First-principles data

1. ZnCr2O4 (Fd-3m): r²SCAN bulk modulus 198 GPa; vs lab value: bulk modulus 183.1 GPa (spinel)
2. post-perovskite CaPtO3: r²SCAN, Reuss's bound at 300 K bulk modulus 160 GPa
3. K2Mg(CO3)2 (R-3m): PBE+D3, Reuss's bound, as under hydrostatic pressure bulk modulus 51 GPa; vs lab value: bulk modulus 57 GPa (single crystal, synchrotron single-crystal XRD in a diamond-anvil cell)
4. wurtzite ZnO (P63mc): BEEF-vdW bulk modulus 123 GPa; vs lab value: bulk modulus 138.9 GPa (zincite, polycrystal, 298 K, isothermal, 99% dense, ultrasonic interferometry)
5. rocksalt HfC: BEEF-vdW bulk modulus 241 GPa; vs lab value: bulk modulus 241 GPa (298 K)
6. NZP-type RbTi2(PO4)3: vdW-DF3-opt2 bulk modulus 118 GPa; vs lab value: bulk modulus 104 GPa (R-3c, single crystal, high-pressure single-crystal XRD)
7. fcc Al: PBE0 bulk modulus 84 GPa; vs lab value: bulk modulus 76 GPa (fcc, 298 K, from elastic constants)
8. 1T-TiSe2 (P-3m1): HSE06+D3, Reuss's bound, as under hydrostatic pressure bulk modulus 43 GPa
9. sphalerite-type CdTe: PET-MAD, Reuss's bound at 300 K, on a structure that the potential relaxed and DFT didn't bulk modulus 36 GPa; vs lab value: bulk modulus 42 GPa (zincblende, powder, high-pressure XRD)
10. O3-LiCoO2: AM05, Reuss's bound, as under hydrostatic pressure bulk modulus 147 GPa; vs lab value: bulk modulus 149.2 GPa
11. rutile FeF2 (P42/mnm): r²SCAN+U bulk modulus 108 GPa; vs lab value: bulk modulus 100 GPa (rutile, single crystal, 298 K, isothermal, high-pressure X-ray diffraction)
12. AlB2-type VB2 (P6/mmm): HSE06+D3 bulk modulus 336 GPa; vs lab value: bulk modulus 286 GPa